Calculated properties

formula, symmetry, system, functional, result, experimental value
VSe2, P-6m2, "sheet, 4 layers", SCAN+rVV10, net magnetic moment 0.3 μB per atom, -
intermetallic MoPt2, "Cmmm, #65", -, EAM (force field), volume 16 Å³ per atom, MoPt2 (Immm): volume = 14.77 Å³/atom (diffraction)
Al5P3AsSb(11-20) surface, "R3m, #160", 4.0 Å thin film, mTASK, electron affinity 2.9 eV, -
tantalum ruthenium silicide (TaRu5Si4), "P4/mmm, #123", -, PET-OMAD-S (machine-learned potential), formation energy -0.7 eV per atom, -